At the DFT (PBEsol) level, Cs2PtI6 (Fm-3m) shows a cell length a of 11.29 Å. In experiments on Cs2PtI6 (Fm-3m), a = 11.37 Å (powder).

According to DFT (PBE), MgFeB$_4$ (P6/mmm) has a cell length a of 3.001 Å and a length of lattice vector c of 6.619 Å.

According to r2SCAN meta-GGA, Ba2Li2CS (P-6m2) has a cell length a of 4.174 Å, a length of lattice vector c of 8.724 Å, a D$_{calc}$ of 4.197 g cm⁻³, a mean distance to the closest neighbouring atom of 2.610 Å and a minimum nearest-neighbour distance of 2.410 Å.

At the DFT-LDA level, MgScAlO4 (R3m) shows a cell length a of 3.213 Å, a length of lattice vector c of 24.61 Å, a D$_{calc}$ of 3.627 g cm⁻³, a mean distance to the closest neighbouring atom of 1.913 Å and a mean nearest-neighbour (NN) distance of aluminum for a coordination number of 5 of 1.852 Å.